Relaxed structures from a DFT study of Pt on Al's site in Al2O3 (R-3c)

They can include metastable forms and reference structures, such as a clean host or a free molecule. Learned potentials proposed many of the starting structures, and made any amorphous part.

A periodic cell (Al31O48Pt, charge -5), relaxed in r2SCAN with forces of up to 0.29 eV/Å left:
80
Lattice="-4.7595 -8.2436 0 -9.5189 0 0 -4.7595 -2.7479 -8.6638" pbc="T T T"
Al -7.138 -4.123 -8.524
Al -14.319 -8.277 -8.446
Al -11.906 -4.122 -8.431
Al -9.418 -8.217 -8.069
O -8.795 -6.527 -7.787
Pt -9.091 -10.443 -7.667
O -11.035 -2.711 -7.661
O -6.613 -2.624 -7.678
O -13.393 -9.589 -7.619
O -15.926 -8.356 -7.614
O -11.223 -8.295 -7.58
O -13.595 -6.851 -7.585
O -11.007 -5.512 -7.596
O -6.242 -5.516 -7.593
O -13.463 -4.485 -7.607
O -8.795 -4.188 -7.634
Al -7.199 -6.878 -6.816
Al -9.498 -2.722 -6.774
Al -11.962 -6.864 -6.735
Al -9.544 -5.479 -6.35
Al -11.809 -9.691 -6.292
O -8.484 -8.118 -6.322
Al -14.321 -5.431 -6.274
Al -16.835 -9.63 -6.112
O -7.912 -5.694 -5.455
O -8.064 -2.817 -5.468
O -14.978 -9.766 -5.442
O -12.631 -8.163 -5.427
O -15.252 -6.946 -5.405
O -10.478 -6.828 -5.432
O -12.659 -5.648 -5.415
O -10.254 -4.048 -5.429
O -10.354 -9.703 -5.273
O -5.557 -4.144 -5.326
O -12.756 -2.826 -5.251
Al -9.417 -8.269 -4.719
Al -11.905 -4.178 -4.558
Al -7.168 -4.208 -4.596
O -7.561 -8.679 -4.472
Al -14.23 -8.287 -4.509
Al -4.808 -2.808 -4.259
Al -11.881 -6.898 -4.109
Al -9.513 -2.777 -4.148
Al -7.054 -6.981 -3.993
O -8.72 -1.357 -3.35
O -10.979 -8.224 -3.262
O -8.804 -6.981 -3.273
O -11.155 -5.389 -3.274
O -6.451 -5.429 -3.253
O -8.634 -4.18 -3.298
O -6.469 -2.936 -3.29
O -13.482 -6.949 -3.249
O -3.834 -4.172 -3.239
O -11.126 -2.863 -3.24
O -5.952 -8.221 -3.069
O -4.258 -1.465 -3.081
Al -2.47 -1.293 -2.73
Al -7.129 -1.425 -2.491
Al -9.536 -5.527 -2.417
Al -4.753 -5.496 -2.334
Al -9.575 -8.295 -1.99
Al -7.14 -4.149 -1.971
Al -11.914 -4.088 -1.942
Al -14.267 -8.195 -1.685
O -12.516 -8.441 -1.256
O -7.893 -8.344 -1.212
O -5.638 -6.679 -1.216
O -5.517 -4.189 -1.16
O -10.264 -6.774 -1.118
O -12.785 -5.466 -1.097
O -8.098 -5.498 -1.114
O -10.257 -4.246 -1.106
O -7.885 -2.709 -1.144
O -3.08 -2.611 -1.13
O -5.725 -1.403 -1.097
O -10.388 -1.41 -1.024
Al -4.767 -2.729 -0.369
Al -7.163 -6.863 -0.267
Al -11.934 -6.916 -0.2
Al -9.489 -2.788 -0.232

A periodic cell (Al31O48Pt, charge -4, atomic moments summing to 0.9 μB), relaxed in r2SCAN with forces of up to 0.28 eV/Å left:
80
Lattice="-4.7595 -8.2436 0 -9.5189 0 0 -4.7595 -2.7479 -8.6638" pbc="T T T"
Al -7.128 -4.119 -8.516
Al -14.301 -8.268 -8.438
Al -11.897 -4.131 -8.423
Al -9.491 -8.167 -8.306
O -8.793 -6.531 -7.776
O -6.604 -2.622 -7.669
O -13.394 -9.595 -7.603
O -15.913 -8.371 -7.601
O -11.224 -8.31 -7.606
O -13.584 -6.815 -7.592
O -11.006 -5.513 -7.591
O -6.241 -5.515 -7.6
O -13.481 -4.408 -7.622
O -8.794 -4.187 -7.627
O -11.061 -2.705 -7.622
Pt -9.054 -10.337 -7.546
Al -7.211 -6.908 -6.849
Al -9.494 -2.734 -6.761
Al -11.954 -6.878 -6.74
O -8.572 -8.279 -6.469
Al -11.827 -9.695 -6.291
Al -9.545 -5.489 -6.342
Al -14.32 -5.425 -6.281
Al -16.754 -9.655 -6.088
O -14.964 -9.769 -5.422
O -12.633 -8.163 -5.431
O -15.243 -6.935 -5.423
O -10.466 -6.847 -5.434
O -7.911 -5.746 -5.448
O -12.649 -5.649 -5.42
O -10.245 -4.054 -5.418
O -8.068 -2.819 -5.443
O -10.383 -9.727 -5.261
O -5.554 -4.147 -5.315
O -12.74 -2.822 -5.227
Al -9.43 -8.296 -4.763
O -7.589 -8.604 -4.579
Al -11.897 -4.187 -4.553
Al -7.166 -4.207 -4.587
Al -14.246 -8.267 -4.543
Al -4.805 -2.811 -4.248
Al -11.874 -6.908 -4.109
Al -9.508 -2.775 -4.122
Al -7.082 -6.953 -4.019
O -13.489 -6.966 -3.253
O -8.814 -6.982 -3.264
O -11.164 -5.394 -3.264
O -8.625 -4.181 -3.289
O -6.458 -2.938 -3.258
O -8.742 -1.322 -3.297
O -11.003 -8.229 -3.237
O -6.445 -5.435 -3.235
O -3.836 -4.175 -3.225
O -11.123 -2.859 -3.228
O -6.004 -8.206 -3.103
O -4.233 -1.435 -3.109
Al -2.468 -1.295 -2.701
Al -7.122 -1.421 -2.462
Al -9.538 -5.527 -2.412
Al -4.752 -5.516 -2.381
Al -9.57 -8.277 -2.003
Al -7.137 -4.15 -1.955
Al -11.911 -4.087 -1.934
Al -14.254 -8.24 -1.813
O -12.558 -8.422 -1.179
O -7.89 -8.342 -1.204
O -5.564 -6.704 -1.171
O -10.262 -6.773 -1.105
O -12.799 -5.477 -1.073
O -8.089 -5.502 -1.107
O -10.255 -4.247 -1.1
O -5.499 -4.22 -1.113
O -7.875 -2.7 -1.13
O -3.083 -2.605 -1.13
O -5.72 -1.391 -1.093
O -10.386 -1.387 -1.034
Al -7.162 -6.88 -0.27
Al -4.752 -2.7 -0.347
Al -11.911 -6.915 -0.191
Al -9.496 -2.772 -0.239

A periodic cell (Al31O48Pt, charge -3), relaxed in r2SCAN with forces of up to 0.30 eV/Å left:
80
Lattice="-4.7595 -8.2436 0 -9.5189 0 0 -4.7595 -2.7479 -8.6638" pbc="T T T"
Al -11.877 -4.133 -8.45
Al -14.32 -8.281 -8.409
Al -9.576 -8.153 -8.416
Al -7.141 -4.127 -8.4
O -13.486 -4.496 -7.667
O -11.01 -2.703 -7.654
O -13.409 -9.587 -7.575
O -15.956 -8.394 -7.574
O -11.246 -8.326 -7.62
O -13.582 -6.834 -7.584
O -8.774 -6.612 -7.619
O -10.985 -5.513 -7.59
O -6.236 -5.521 -7.578
O -8.8 -4.213 -7.581
O -6.642 -2.625 -7.611
Pt -4.252 -2.473 -7.591
O -8.804 -8.871 -7.058
Al -11.942 -6.882 -6.745
Al -7.158 -6.905 -6.717
Al -9.485 -2.724 -6.729
Al -11.805 -9.674 -6.261
Al -9.517 -5.48 -6.275
Al -14.302 -5.433 -6.256
Al -16.772 -9.645 -6.212
O -15.02 -9.741 -5.411
O -12.625 -8.143 -5.411
O -15.174 -6.867 -5.405
O -10.428 -6.866 -5.432
O -12.619 -5.619 -5.413
O -7.876 -5.604 -5.407
O -10.243 -4.034 -5.392
O -8.077 -2.762 -5.402
O -7.765 -8.076 -5.252
O -5.506 -4.109 -5.311
O -10.37 -9.689 -5.222
O -12.678 -2.719 -5.179
Al -14.277 -8.262 -4.573
Al -9.498 -8.261 -4.608
Al -7.13 -4.132 -4.575
Al -11.884 -4.146 -4.529
Al -4.757 -2.764 -4.265
Al -11.893 -6.897 -4.106
Al -9.524 -2.762 -4.097
Al -7.117 -6.872 -4.048
O -13.542 -6.985 -3.251
O -8.61 -4.145 -3.253
O -8.783 -1.287 -3.279
O -6.183 -8.26 -3.214
O -10.96 -8.215 -3.24
O -8.789 -6.966 -3.237
O -11.171 -5.409 -3.243
O -6.428 -5.406 -3.213
O -3.829 -4.153 -3.209
O -11.111 -2.894 -3.167
O -6.41 -2.908 -3.246
O -4.028 -1.266 -3.233
Al -7.11 -1.409 -2.476
Al -9.522 -5.513 -2.396
Al -4.763 -5.511 -2.406
Al -2.385 -1.39 -2.409
Al -9.524 -8.262 -1.962
Al -14.264 -8.247 -1.865
Al -11.922 -4.142 -1.909
Al -7.136 -4.142 -1.941
O -12.523 -8.416 -1.254
O -7.891 -8.364 -1.121
O -10.252 -6.772 -1.097
O -5.557 -6.723 -1.141
O -12.833 -5.53 -1.051
O -8.085 -5.503 -1.096
O -10.274 -4.274 -1.071
O -5.487 -4.217 -1.081
O -7.871 -2.686 -1.134
O -3.103 -2.64 -1.084
O -10.439 -1.404 -1.072
O -5.661 -1.415 -1.122
Al -9.511 -2.816 -0.254
Al -11.896 -6.964 -0.232
Al -7.189 -6.887 -0.224
Al -4.748 -2.717 -0.243

A periodic cell (Al75O114Pt, charge -5), relaxed in r2SCAN:
190
Lattice="7.1392 9.6176 4.3319 11.8987 -1.3739 -4.3319 -4.7595 10.9915 -4.3319" pbc="T T T"
Pt 7.576 10.201 -7.679
O 7.966 7.92 -7.626
O 5.308 9.754 -7.619
Al 7.138 7.029 -6.251
Al 4.866 10.95 -6.256
O 8.183 12.551 -6.306
Al 9.305 10.992 -6.104
O 8.788 4.235 -5.422
O 6.235 5.52 -5.415
O 10.965 5.525 -5.448
O 8.796 6.745 -5.409
O 4.021 6.755 -5.408
O 1.655 8.34 -5.427
O 11.191 8.341 -5.39
O 3.814 9.612 -5.413
O 1.637 10.875 -5.408
O 11.212 10.869 -5.411
O 4.016 12.488 -5.413
O 10.938 13.702 -5.407
O 6.179 13.814 -5.41
O 8.784 14.965 -5.429
O 6.349 8.281 -5.283
O 8.664 9.563 -5.216
O 6.297 10.964 -5.206
Al 11.859 4.147 -4.688
Al 7.256 12.384 -4.71
Al 7.147 4.152 -4.579
Al 0.01 8.228 -4.584
Al 4.743 8.242 -4.55
Al 2.386 12.362 -4.581
Al 9.52 16.454 -4.579
Al 9.526 8.223 -4.533
O 9.091 11.944 -4.472
Al 11.92 12.358 -4.534
Al 7.099 9.607 -4.22
Al 4.759 5.498 -4.089
Al 9.498 5.515 -4.103
Al -2.361 9.638 -4.104
Al 2.382 9.616 -4.102
Al 11.902 9.633 -4.095
Al 4.773 13.713 -4.089
Al 11.91 17.872 -4.079
Al 9.577 13.681 -4.011
Al 12.025 1.425 -3.646
O 12.629 3.141 -3.441
O -1.473 11.023 -3.353
O 10.4 4.17 -3.255
O 3.103 5.382 -3.259
O 12.618 5.488 -3.265
O 0.732 6.966 -3.273
O -1.425 8.228 -3.274
O 3.273 8.224 -3.257
O 3.107 11.1 -3.251
O 0.947 12.374 -3.251
O 3.102 13.635 -3.256
O 7.851 13.638 -3.262
O -1.619 13.653 -3.272
O 15.021 15.147 -3.28
O 5.484 15.227 -3.255
O 8.062 16.467 -3.265
O 10.233 17.726 -3.258
O 8.015 0.037 -3.248
O 10.201 1.345 -3.238
O 7.852 2.888 -3.244
O 5.678 4.119 -3.246
O 7.852 5.393 -3.248
O 5.453 6.938 -3.19
O 10.25 6.991 -3.248
O 8.07 8.208 -3.206
O 12.831 8.265 -3.244
O 0.762 9.488 -3.24
O 5.424 9.462 -3.213
O 10.29 9.535 -3.192
O 12.684 11.092 -3.246
O 5.617 12.421 -3.15
O 12.702 13.658 -3.249
O 10.268 15.214 -3.242
O 12.819 16.491 -3.249
O 10.663 12.483 -3.068
O 7.648 10.92 -3.015
Al 9.426 11.124 -2.777
Al 14.23 2.756 -2.497
Al 4.74 2.734 -2.414
Al 9.489 2.779 -2.385
Al -2.406 6.891 -2.434
Al 2.374 6.864 -2.421
Al 7.132 6.885 -2.404
Al 11.887 6.908 -2.408
Al 0.003 11.008 -2.398
Al 4.765 10.977 -2.407
Al 14.303 10.976 -2.399
Al 2.373 15.108 -2.413
Al 7.139 15.091 -2.413
Al 11.95 15.112 -2.395
Al 9.549 19.25 -2.418
Al 2.368 4.115 -1.951
Al 11.892 4.165 -1.985
Al 0 8.266 -1.95
Al 4.747 -0.008 -1.925
Al 7.116 4.127 -1.93
Al 4.758 8.245 -1.92
Al 14.284 8.234 -1.928
Al 9.49 8.297 -1.907
Al 7.091 12.31 -1.941
Al 2.383 12.362 -1.937
Al 16.658 12.366 -1.944
Al -0.014 16.461 -1.924
Al 4.769 16.461 -1.944
Al 9.531 16.482 -1.934
Al 11.936 12.346 -1.834
O -0.762 4.06 -1.151
O 8.802 12.261 -1.152
O 4.036 1.496 -1.104
O 1.481 2.782 -1.11
O 6.213 2.752 -1.08
O 4.032 4.027 -1.107
O 8.757 4.029 -1.084
O 6.404 5.598 -1.07
O 11.172 5.616 -1.094
O 15.922 5.577 -1.087
O 1.65 5.652 -1.146
O 3.829 6.876 -1.077
O 8.601 6.855 -1.076
O 13.363 6.858 -1.081
O 1.647 8.145 -1.095
O 6.405 8.112 -1.075
O 11.181 8.125 -1.088
O 15.904 8.102 -1.111
O 4.002 9.717 -1.083
O 13.557 9.725 -1.089
O 1.476 10.987 -1.086
O 15.722 11.002 -1.086
O 3.994 12.245 -1.067
O 13.577 12.265 -1.065
O 1.653 13.848 -1.087
O 6.419 13.849 -1.085
O 3.845 15.082 -1.11
O 8.61 15.104 -1.101
O 1.65 16.362 -1.101
O 6.424 16.356 -1.106
O 4.055 17.917 -1.137
O 6.27 19.17 -1.14
O 8.786 9.682 -1.003
O 6.159 10.988 -1.016
O 11.041 10.992 -1.019
O 11.209 13.873 -1.04
Al 9.52 5.489 -0.254
Al 9.519 13.716 -0.256
Al 2.348 1.347 -0.195
Al 4.748 5.498 -0.243
Al 2.381 9.618 -0.24
Al 7.138 9.612 -0.208
Al 11.91 9.616 -0.235
Al 16.687 9.627 -0.248
Al 4.769 13.715 -0.249
Al 2.425 17.831 -0.23
Al 9.527 10.963 0.145
Al 4.748 2.728 0.231
Al 2.355 6.881 0.223
Al 7.134 6.864 0.239
Al 11.915 6.864 0.227
Al 2.403 15.093 0.232
Al 7.136 15.092 0.23
Al 4.775 10.98 0.261
Al 14.29 11.005 0.251
O 10.264 6.735 1.047
O 5.665 9.556 1.035
O 5.475 12.508 1.05
O 10.248 12.473 1.049
O 5.476 4.225 1.083
O 3.294 5.506 1.069
O 8.056 5.478 1.071
O 5.479 6.737 1.083
O 3.102 8.342 1.076
O 7.856 8.316 1.083
O 12.656 8.342 1.066
O 10.485 9.59 1.053
O 3.122 10.868 1.09
O 7.881 10.879 1.074
O 12.652 10.881 1.1
O 3.304 13.725 1.079
O 8.058 13.731 1.06
O 5.476 15.023 1.052
Al 4.77 8.241 1.929
Al 9.536 8.212 1.881
Al 7.128 12.35 2.019
Al 7.18 9.631 2.479
O 6.233 11.076 3.014
O 8.918 9.432 3.094
O 6.22 8.212 3.244

A periodic cell (Al75O114Pt, charge -4, atomic moments summing to 0.9 μB), relaxed in r2SCAN with forces of up to 0.11 eV/Å left:
190
Lattice="7.1392 9.6176 4.3319 11.8987 -1.3739 -4.3319 -4.7595 10.9915 -4.3319" pbc="T T T"
O 7.951 7.987 -7.643
O 5.308 9.761 -7.621
Pt 7.612 10.286 -7.53
O 8.091 12.366 -6.477
Al 7.143 7.032 -6.259
Al 4.846 10.944 -6.26
Al 9.43 10.992 -6.062
O 8.792 4.239 -5.416
O 6.237 5.522 -5.411
O 10.967 5.531 -5.444
O 4.023 6.759 -5.407
O 8.801 6.753 -5.411
O 1.648 8.343 -5.428
O 11.201 8.343 -5.389
O 3.81 9.61 -5.411
O 1.639 10.879 -5.406
O 11.231 10.871 -5.401
O 4.021 12.486 -5.423
O 10.957 13.705 -5.401
O 6.196 13.796 -5.419
O 8.773 14.914 -5.437
O 6.364 8.282 -5.282
O 8.691 9.583 -5.209
O 6.282 10.936 -5.218
Al 7.258 12.357 -4.768
Al 11.872 4.187 -4.661
Al 7.145 4.154 -4.575
Al 0.01 8.235 -4.583
Al 4.754 8.246 -4.553
O 9.088 12.046 -4.578
Al 2.394 12.364 -4.581
Al 9.518 16.445 -4.581
Al 9.535 8.225 -4.531
Al 11.93 12.371 -4.527
Al 7.113 9.605 -4.216
Al 4.763 5.504 -4.086
Al 9.498 5.52 -4.097
Al -2.352 9.622 -4.101
Al 2.388 9.617 -4.103
Al 11.914 9.633 -4.086
Al 4.782 13.714 -4.09
Al 11.906 17.877 -4.072
Al 11.94 1.48 -3.956
Al 9.575 13.694 -4.006
O 12.622 3.134 -3.436
O 10.197 1.332 -3.272
O 10.4 4.171 -3.253
O 3.105 5.383 -3.253
O 12.619 5.484 -3.269
O 0.734 6.973 -3.268
O -1.427 8.228 -3.269
O 3.278 8.228 -3.255
O -1.496 11.027 -3.322
O 3.112 11.101 -3.254
O -1.606 13.631 -3.256
O 3.108 13.636 -3.254
O 5.486 15.23 -3.256
O 15.022 15.183 -3.269
O 8.063 16.464 -3.269
O 12.824 16.5 -3.251
O 10.23 17.729 -3.257
O 8.007 0.036 -3.249
O 7.855 2.886 -3.246
O 5.678 4.122 -3.24
O 7.856 5.395 -3.246
O 5.457 6.942 -3.188
O 10.255 6.992 -3.245
O 8.076 8.215 -3.203
O 12.836 8.262 -3.24
O 0.761 9.492 -3.243
O 5.439 9.466 -3.21
O 10.301 9.537 -3.19
O 12.687 11.097 -3.244
O 0.952 12.371 -3.248
O 5.622 12.418 -3.16
O 7.857 13.645 -3.24
O 12.698 13.657 -3.239
O 10.27 15.219 -3.239
O 7.69 10.961 -3.061
O 10.646 12.461 -3.07
Al 9.447 11.103 -2.687
Al 14.19 2.711 -2.514
Al 4.743 2.742 -2.407
Al 9.498 2.764 -2.395
Al -2.402 6.892 -2.423
Al 2.379 6.869 -2.419
Al 7.135 6.887 -2.404
Al 11.891 6.905 -2.403
Al 0.019 11 -2.399
Al 4.773 10.982 -2.416
Al 14.304 10.982 -2.4
Al 2.379 15.112 -2.409
Al 7.138 15.095 -2.412
Al 11.953 15.122 -2.39
Al 9.542 19.247 -2.417
Al 11.883 4.157 -1.983
Al 7.101 12.335 -1.968
Al 4.753 -0.005 -1.925
Al 2.371 4.123 -1.943
Al 7.129 4.127 -1.927
Al 4.761 8.246 -1.924
Al 14.281 8.238 -1.926
Al 0.006 8.266 -1.948
Al 9.499 8.291 -1.909
Al 2.392 12.365 -1.933
Al 16.66 12.371 -1.935
Al -0.025 16.454 -1.919
Al 4.771 16.47 -1.943
Al 9.531 16.488 -1.933
Al 11.937 12.355 -1.839
O 4.033 1.493 -1.096
O 1.461 2.783 -1.082
O 6.214 2.753 -1.079
O -0.745 4.043 -1.11
O 4.029 4.022 -1.096
O 8.771 4.023 -1.082
O 6.408 5.599 -1.069
O 11.174 5.614 -1.092
O 15.918 5.58 -1.088
O 1.651 5.653 -1.14
O 3.832 6.875 -1.072
O 8.604 6.861 -1.073
O 13.362 6.852 -1.084
O 1.651 8.145 -1.093
O 6.406 8.12 -1.069
O 11.182 8.127 -1.082
O 15.906 8.113 -1.115
O 4.014 9.719 -1.078
O 13.554 9.727 -1.086
O 1.483 10.984 -1.087
O 15.725 11.001 -1.09
O 4.005 12.25 -1.062
O 8.803 12.267 -1.134
O 13.577 12.265 -1.06
O 1.663 13.853 -1.084
O 6.417 13.855 -1.074
O 3.849 15.098 -1.098
O 8.61 15.113 -1.089
O 1.652 16.371 -1.099
O 6.424 16.364 -1.099
O 4.054 17.932 -1.134
O 6.254 19.192 -1.125
O 8.795 9.706 -1.027
O 6.174 10.996 -1.029
O 11.033 10.996 -1.021
O 11.208 13.875 -1.038
Al 9.523 13.726 -0.253
Al 2.371 1.341 -0.182
Al 4.752 5.497 -0.238
Al 9.521 5.492 -0.249
Al 2.387 9.617 -0.24
Al 7.143 9.622 -0.235
Al 11.908 9.617 -0.232
Al 16.663 9.618 -0.242
Al 4.767 13.726 -0.245
Al 2.416 17.852 -0.237
Al 4.761 2.731 0.239
Al 2.368 6.879 0.23
Al 7.138 6.868 0.239
Al 11.912 6.863 0.231
Al 4.769 10.984 0.246
Al 9.531 10.975 0.158
Al 2.403 15.114 0.238
Al 7.139 15.102 0.23
Al 14.281 11.006 0.253
O 5.484 4.228 1.083
O 3.286 5.488 1.071
O 8.058 5.486 1.075
O 5.48 6.743 1.083
O 10.262 6.745 1.058
O 3.108 8.346 1.077
O 7.861 8.333 1.079
O 12.646 8.344 1.071
O 5.676 9.584 1.059
O 10.469 9.602 1.068
O 3.122 10.872 1.089
O 7.882 10.887 1.069
O 12.641 10.886 1.102
O 5.48 12.501 1.061
O 10.241 12.476 1.069
O 3.31 13.737 1.085
O 8.057 13.735 1.071
O 5.489 15.019 1.073
Al 4.765 8.239 1.932
Al 9.528 8.226 1.898
Al 7.131 12.352 1.955
Al 7.155 9.627 2.426
O 8.867 9.457 3.141
O 6.301 11.11 3.091
O 6.216 8.23 3.241

A periodic cell (Al31O48Pt, charge -4, net moment 1 μB), relaxed in HSE06:
80
Lattice="-4.7595 -8.2436 0 -9.5189 0 0 -4.7595 -2.7479 -8.6638" pbc="T T T"
Al -7.125 -4.117 -8.516
Al -14.3 -8.264 -8.438
Al -11.902 -4.131 -8.42
Al -9.493 -8.169 -8.311
O -8.795 -6.534 -7.78
O -6.596 -2.619 -7.673
O -13.395 -9.591 -7.603
O -15.911 -8.369 -7.602
O -11.224 -8.307 -7.606
O -13.584 -6.816 -7.59
O -11.005 -5.511 -7.592
O -6.243 -5.517 -7.595
O -13.484 -4.405 -7.617
O -8.794 -4.186 -7.628
O -11.063 -2.704 -7.625
Pt -9.071 -10.351 -7.541
Al -7.215 -6.911 -6.846
Al -9.495 -2.733 -6.766
Al -11.954 -6.875 -6.738
O -8.574 -8.284 -6.479
Al -11.822 -9.695 -6.295
Al -9.547 -5.489 -6.344
Al -14.321 -5.425 -6.279
Al -16.754 -9.648 -6.081
O -7.914 -5.747 -5.45
O -14.967 -9.768 -5.423
O -12.631 -8.164 -5.432
O -15.243 -6.937 -5.419
O -10.465 -6.849 -5.434
O -12.651 -5.648 -5.418
O -10.243 -4.053 -5.42
O -8.065 -2.817 -5.445
O -10.379 -9.726 -5.262
O -5.556 -4.148 -5.312
O -12.741 -2.82 -5.228
Al -9.423 -8.294 -4.772
O -7.586 -8.602 -4.58
Al -11.895 -4.186 -4.554
Al -7.167 -4.21 -4.586
Al -14.243 -8.267 -4.545
Al -4.805 -2.811 -4.247
Al -11.873 -6.908 -4.109
Al -9.506 -2.774 -4.126
Al -7.083 -6.954 -4.022
O -13.489 -6.971 -3.25
O -8.814 -6.982 -3.262
O -11.162 -5.393 -3.264
O -8.624 -4.18 -3.289
O -6.458 -2.94 -3.258
O -8.743 -1.321 -3.298
O -11.005 -8.229 -3.234
O -6.445 -5.437 -3.233
O -3.832 -4.173 -3.226
O -11.124 -2.856 -3.228
O -6.004 -8.212 -3.102
O -4.233 -1.434 -3.11
Al -2.472 -1.298 -2.694
Al -7.124 -1.421 -2.46
Al -9.535 -5.528 -2.411
Al -4.747 -5.515 -2.38
Al -9.57 -8.274 -2.005
Al -7.137 -4.149 -1.954
Al -11.91 -4.088 -1.934
Al -14.254 -8.246 -1.815
O -12.562 -8.423 -1.176
O -7.889 -8.343 -1.207
O -5.558 -6.711 -1.173
O -10.267 -6.77 -1.102
O -12.799 -5.474 -1.075
O -8.086 -5.504 -1.106
O -10.253 -4.245 -1.1
O -5.498 -4.223 -1.113
O -7.873 -2.699 -1.13
O -3.083 -2.605 -1.131
O -5.723 -1.389 -1.091
O -10.387 -1.389 -1.034
Al -7.159 -6.883 -0.269
Al -4.751 -2.698 -0.349
Al -11.914 -6.911 -0.186
Al -9.493 -2.767 -0.233

A periodic cell (Al31O48Pt, charge -5), relaxed in HSE06 with forces of up to 0.35 eV/Å left:
80
Lattice="-4.7595 -8.2436 0 -9.5189 0 0 -4.7595 -2.7479 -8.6638" pbc="T T T"
Al -7.138 -4.121 -8.528
Al -14.318 -8.274 -8.442
Al -11.906 -4.118 -8.431
Al -9.413 -8.243 -8.061
O -8.798 -6.542 -7.789
Pt -9.1 -10.449 -7.677
O -11.033 -2.71 -7.663
O -6.6 -2.621 -7.681
O -13.388 -9.587 -7.619
O -15.927 -8.352 -7.613
O -11.22 -8.295 -7.579
O -13.595 -6.845 -7.584
O -11.008 -5.511 -7.598
O -6.241 -5.512 -7.59
O -13.468 -4.467 -7.606
O -8.794 -4.19 -7.635
Al -7.197 -6.876 -6.814
Al -9.497 -2.721 -6.779
Al -11.963 -6.864 -6.736
Al -9.544 -5.481 -6.353
Al -11.803 -9.689 -6.293
O -8.482 -8.115 -6.318
Al -14.322 -5.428 -6.272
Al -16.838 -9.632 -6.116
O -7.912 -5.692 -5.457
O -8.062 -2.813 -5.469
O -14.981 -9.766 -5.445
O -12.631 -8.161 -5.428
O -15.256 -6.946 -5.404
O -10.479 -6.829 -5.433
O -12.659 -5.646 -5.417
O -10.251 -4.048 -5.432
O -10.348 -9.702 -5.272
O -5.557 -4.14 -5.325
O -12.758 -2.825 -5.249
Al -9.418 -8.265 -4.717
Al -11.902 -4.177 -4.558
Al -7.17 -4.209 -4.595
O -7.563 -8.683 -4.473
Al -14.231 -8.287 -4.512
Al -4.808 -2.807 -4.256
Al -9.513 -2.778 -4.151
Al -11.881 -6.898 -4.107
Al -7.055 -6.979 -3.994
O -8.721 -1.356 -3.351
O -10.981 -8.223 -3.257
O -8.804 -6.983 -3.272
O -11.154 -5.388 -3.275
O -6.451 -5.429 -3.251
O -8.633 -4.18 -3.297
O -6.47 -2.937 -3.29
O -13.483 -6.952 -3.25
O -3.831 -4.17 -3.239
O -11.127 -2.863 -3.238
O -5.955 -8.226 -3.074
O -4.263 -1.465 -3.078
Al -2.476 -1.294 -2.737
Al -7.131 -1.425 -2.49
Al -9.535 -5.527 -2.416
Al -4.749 -5.496 -2.334
Al -9.578 -8.292 -1.987
Al -7.138 -4.149 -1.968
Al -11.913 -4.09 -1.94
Al -14.27 -8.2 -1.695
O -12.525 -8.441 -1.251
O -7.891 -8.345 -1.217
O -5.633 -6.686 -1.22
O -5.514 -4.197 -1.152
O -10.27 -6.771 -1.114
O -12.784 -5.469 -1.1
O -8.098 -5.498 -1.112
O -10.254 -4.246 -1.105
O -7.882 -2.707 -1.142
O -3.08 -2.613 -1.129
O -5.725 -1.404 -1.095
O -10.387 -1.407 -1.021
Al -4.765 -2.731 -0.371
Al -7.159 -6.865 -0.271
Al -11.941 -6.914 -0.192
Al -9.487 -2.784 -0.231

A periodic cell (Al31O48Pt, charge -4, net moment 1 μB), relaxed in DD-RSH-CAM with forces of up to 0.14 eV/Å left:
80
Lattice="-4.7595 -8.2436 0 -9.5189 0 0 -4.7595 -2.7479 -8.6638" pbc="T T T"
Al -7.125 -4.111 -8.519
Al -14.298 -8.262 -8.439
Al -11.898 -4.142 -8.421
Al -9.492 -8.16 -8.306
O -8.805 -6.534 -7.776
O -6.617 -2.608 -7.688
O -13.403 -9.588 -7.607
O -15.909 -8.362 -7.611
O -11.22 -8.308 -7.603
O -13.582 -6.821 -7.592
O -11.002 -5.513 -7.589
O -6.239 -5.514 -7.594
O -13.473 -4.425 -7.626
O -8.799 -4.187 -7.629
O -11.068 -2.707 -7.63
Pt -9.062 -10.336 -7.534
Al -7.216 -6.905 -6.854
Al -9.499 -2.732 -6.772
Al -11.956 -6.878 -6.736
O -8.558 -8.279 -6.478
Al -11.821 -9.698 -6.297
Al -9.55 -5.487 -6.344
Al -14.318 -5.419 -6.281
Al -16.755 -9.636 -6.056
O -7.913 -5.747 -5.457
O -14.969 -9.772 -5.419
O -12.63 -8.161 -5.43
O -15.246 -6.941 -5.414
O -10.467 -6.852 -5.436
O -12.646 -5.648 -5.417
O -10.245 -4.051 -5.42
O -8.068 -2.818 -5.447
O -10.377 -9.72 -5.261
O -5.555 -4.156 -5.295
O -12.737 -2.813 -5.211
Al -9.42 -8.292 -4.785
O -7.594 -8.586 -4.579
Al -11.897 -4.184 -4.551
Al -7.166 -4.21 -4.582
Al -14.241 -8.269 -4.546
Al -4.807 -2.807 -4.245
Al -11.872 -6.909 -4.107
Al -9.506 -2.777 -4.13
Al -7.082 -6.955 -4.02
O -13.489 -6.977 -3.251
O -8.816 -6.981 -3.26
O -11.16 -5.39 -3.266
O -8.621 -4.181 -3.291
O -6.463 -2.941 -3.256
O -8.744 -1.325 -3.303
O -11.012 -8.231 -3.225
O -6.447 -5.44 -3.229
O -3.827 -4.177 -3.221
O -11.127 -2.853 -3.229
O -6.004 -8.224 -3.108
O -4.228 -1.424 -3.115
Al -2.479 -1.297 -2.697
Al -7.131 -1.422 -2.455
Al -9.533 -5.528 -2.412
Al -4.744 -5.519 -2.376
Al -9.572 -8.276 -2.012
Al -7.135 -4.15 -1.956
Al -11.909 -4.085 -1.935
Al -14.261 -8.254 -1.828
O -12.577 -8.43 -1.167
O -7.892 -8.346 -1.216
O -5.55 -6.721 -1.173
O -10.266 -6.767 -1.106
O -12.8 -5.468 -1.077
O -8.085 -5.505 -1.109
O -10.249 -4.245 -1.103
O -5.497 -4.227 -1.112
O -7.87 -2.705 -1.133
O -3.083 -2.607 -1.125
O -5.724 -1.395 -1.093
O -10.382 -1.386 -1.023
Al -7.162 -6.884 -0.273
Al -4.749 -2.701 -0.346
Al -11.905 -6.908 -0.191
Al -9.486 -2.767 -0.23
